Calculations on UPd5Al2 (I4/mmm, No. 139) with MACE-MPA-0 (machine-learned potential) yield a volume of 16.1 Å³ per atom.
With HSE06, we obtain for Sr2TaNbN2O4 (P4cc) (at 5 GPa) a volume of 12.8 Å³ per atom.
Calculations on CaLaLiIn (P42/mmc, No. 131) with PET-MAD-S 1.6 (machine-learned potential) yield a volume of 29.0 Å³ per atom.
With PBEsol, we obtain for double perovskite LiLa2NbO6 (+1% uniaxial strain parallel to [001]) a volume of 12.7 Å³ per atom.
With rVV10, we obtain for TaPtS4 (P2/m, No. 10) (at 2 gigapascals) a volume of 19.6 Å³ per atom.
With SOGGA, we obtain for Pt5Cu2Al7 (Cmmm) (-1.6% biaxial strain in the (001) plane) a volume of 13.7 Å³ per atom.
Calculations on Zr4N3 (C2/m) with r²SCAN yield a volume of 13.9 Å³ per atom.
Calculations on Hf3Ta4N7 (C2/m, No. 12) with r²SCAN yield a volume of 11.1 Å³ per atom.
Calculations on Nb4GaC2 (R-3m, No. 166) with HSEsol yield a volume of 13.9 Å³ per atom.
Calculations on K2CdSnBr6 (R3, No. 146) with r²SCAN yield a volume of 34.5 Å³ per atom.
Calculations on Ba2AgCd4Al3 (P-4m2, No. 115) with PBEsol yield a volume of 25.1 Å³ per atom.
Calculations on ScAgO2 (P63/mmc, No. 194) with PBEsol yield a volume of 13.6 Å³ per atom.
Calculations on Cr2BiTe6 (P-31m, No. 162) with SevenNet-l3i5 (machine-learned potential) (remark: doubtful: it relaxed to a cell whose proportions differ from the given one's by over 8%) yield a volume of 30.3 Å³ per atom.
With r²SCAN, we obtain for SrNbS3 (Pm-3m) a volume of 22.6 Å³ per atom.
With PBEsol+D3, we obtain for CsSbN2 (Fd-3m) a volume of 21.5 Å³ per atom.
With PET-MAD-S 1.6 (machine-learned potential), we obtain for B11 TiAg a volume of 17.2 Å³ per atom. When TiAg (P4/mmm) is measured, the volume is 17.17 Å³/atom (diffraction).